formula & symmetry & system & theory & computed band gap [eV] & expt. \\
\hline
CSe2 & Pbcn & at 3 GPa & HSE06+D3 & 2.1 & - \\
Al$_3$Co$_2$ & No. 139 & at 1.5 GPa & BLYP & 0.0 & - \\
PbLu$_3$C & No. 221 & - & LAK & 0.0 & - \\
Ag$_3$Rb$_2$KO$_6$ & No. 12 & - & BLYP+D3 & 0.7 & - \\
UWN4 & P4/mmm & +1% biaxial strain in the (001) plane & LDA+SOC & 0.0 & - \\
AlPd$_2$ & No. 194 & - & HSE06 & 0.0 & - \\
LuAlH6 & R-3m & - & sX-LDA & 2.6 & - \\
BiNiO3 & R3c & - & sX-LDA & 0.0 & BiNiO3 (triclinic distorted perovskite, P-1): band gap = 1.1 eV (powder, soft X-ray emission and absorption) \\